Pb2SnSTe2 [I4/mmm] was studied in HSE06 hybrid DFT, where its a equals 6.344 Å, its unit cell dimension b equals 6.344 Å, its c equals 18.80 Å, its D_calc equals 7.202 g/cm³, its average nearest-neighbor distance ⟨d_NN⟩ equals 3.029 Å and its Te–neighbour distance averaged over the 6 closest atoms equals 3.200 Å.
Within HISS, a plutonium(III) oxyfluoride(100) slab [P4/nmm] (t_film = 5.9 Å) (remark: doubtful) is found to have a theoretical E_g of 2.55 eV.
Within r2SCAN meta-GGA, Ti substituting for W in TaW2 [I4/mmm] (1 in 18) is found to have a N(E) within ~0.4 eV of E_F of 0.585 states/eV per atom.
Within AM05, neutral In on the Ir site in In4CuIr [Fmmm] (24-atom supercell) is found to have a N(E) within ~0.4 eV of E_F of 0.449 states/eV per atom.
Within HSE06 hybrid DFT, a Cu2NiMo(110) slab [P4mm] (t_film = 5.5 Å) is found to have a work function of 4.28 eV.
Within PBEsol+SOC, the neutral N self-interstitial in AlGa2BN4 [P-42m] (32-atom supercell) is found to have a M_tot per cell of 1 μ_B, a max. atomic spin moment m_s of 0.452 μ_B and a largest single-atom μ_orb (magnitude) of 0.000 μ_B.
Within SCAN+rVV10, an AgRaPoF(101) slab [P4/nmm] (t_film = 8.4 Å) is found to have an electron affinity (EA) of 2.14 eV.
Within vdW-DF2, InK4Cl5 [I4/m] is found to have a hole eff. mass (directional harmonic avg.) of 0.946 m_0.
Within r2SCAN meta-GGA, MgCd2HgTe4 [I-4] is found to have a shear modulus (VRH average) of 13.95 GPa, an isotropic Young's modulus in the Voigt–Reuss–Hill (VRH) scheme of 37.47 GPa, an elastic stiffness constant C11 of 50.93 GPa, an elastic stiffness constant C12 of 34.33 GPa, an elastic stiffness constant C13 of 34.19 GPa and an elastic stiffness constant C33 of 50.62 GPa.
Within SevenNet-0 (machine-learned potential), Ni2PtMo [I-4m2] (remark: doubtful: it relaxed to a cell whose proportions differ from the given one's by over 8%; without LO-TO splitting) is found to have a highest-frequency Γ mode without LO–TO splitting of 193 1/cm.
Within HISS, SnIrSe4 [C2/m] is found to have a N(E) within ~0.4 eV of E_F of 0.434 states/eV per atom.
A S substitutional on Cl (site 2 of 2) in HgTi2Cl4 [P-1] (1 out of 16) was studied in r2SCAN+D3(BJ) (remark: doubtful: the cell isn't fully relaxed), where its energy of substitution equals 0.20 eV.
a Ga4HgSb4Te(11-20) slab [R3m] (t_film = 4.4 Å) was studied in HSE06 hybrid DFT, where its average nearest-neighbor distance ⟨d_NN⟩ equals 2.617 Å, its film thickness t from the outermost nuclear positions equals 2.825 Å and its minimum distance between any two atoms equals 2.593 Å.
a GaAgAu2Sc4(11-20) slab [R-3m] (t_film = 11.9 Å) was studied in HSE06 hybrid DFT, where its work function equals 3.83 eV.
Within BEEF-vdW, a P substitutional on S (site 2 of 6) in ScAs3S6 [P21/m] (1 out of 24) is found to have a M_tot per cell of 0.998 μ_B and a max. atomic spin moment m_s of 0.284 μ_B.
a NiPd2Co2(110) slab [I4mm] (t_film = 3.7 Å) was studied in r2SCAN meta-GGA, where its specific surface energy equals 1.96 J/m².
Within EAM (force field), Al4PtNi7 [Pm] is found to have a transverse acoustic velocity v_T in polycrystalline form of 2.024 km s⁻¹ and a Debye temperature Θ_D from the average sound velocity of 289.6 K.
Within r2SCAN+rVV10, a Co2Ir3Ru2(100) slab [C2/m] (t_film = 4.3 Å) is found to have a specific surface energy of 2.87 J/m².
Experiment gives AgAlS2 (I-42d) a band gap of 3.13 eV (single crystal, room-temperature gap). Within r2SCAN+D3(BJ), silver thioaluminate [R-3m] is found to have a theoretical E_g of 2.10 eV.
Bi2GaBa6 [P-62m] was studied in HSE06 hybrid DFT, where its N(E) within ~0.4 eV of E_F equals 0.846 states/eV per atom.
Within HSE06 hybrid DFT, an Y substitutional on Zr (6-fold site) in AlZr3C2 MAX phase [P63/mmc] (1 out of 18) is found to have an energy of substitution of 1.66 eV.
an ordered Sc0.5In0.5N(010) slab [Pmc21] (t_film = 12.2 Å) was studied in HISS, where its theoretical E_g equals 2.68 eV.
An O substitutional on N in Zr2HfN [R-3m] (1 out of 7) was studied in SevenNet-0 (machine-learned potential), where its energy of substitution equals -0.93 eV.
Pd4Pt3CuFe [Fmm2] was studied in r2SCAN meta-GGA, where its D_calc equals 14.38 g/cm³, its average nearest-neighbor distance ⟨d_NN⟩ equals 2.675 Å, its a equals 3.881 Å, its unit cell dimension b equals 11.47 Å, its c equals 11.72 Å and its Pt–neighbour distance averaged over the 12 closest atoms equals 2.737 Å.